Calculated properties

Calculations on rock-salt AlN with r2SCAN+rVV10 yield a V/N of 8.2 A^3/atom. Measurements on AlN (P63mc) find a volume of 10.43 Å³/atom (diffraction).
With r2SCAN meta-GGA, we obtain for FeTaB3 in No. 63 a V/N of 8.8 A^3/atom.
With r2SCAN meta-GGA, we obtain for CoS in R3m a V/N of 13.2 A^3/atom. Experiment gives CoS (P63/mmc) a volume of 12.66 Å³/atom (diffraction).
Calculations on InPt11Ba4 in No. 160 with r2SCAN meta-GGA yield a V/N of 24.9 A^3/atom.
With r2SCAN meta-GGA, we obtain for BiO2 in No. 136 a V/N of 15.3 A^3/atom. Experiment gives BiO2 (P21/m) a volume of 23.80 Å³/atom (298 K, diffraction).
With r2SCAN+rVV10, we obtain for CuMg2Se6 in P21/c a V/N of 21.4 A^3/atom.
With r2SCAN+rVV10, we obtain for W2HfO8 in No. 163 a V/N of 15.1 A^3/atom.
Calculations on Ru2MgB2 in No. 127 with DFT (PBEsol) yield a V/N of 10.5 A^3/atom.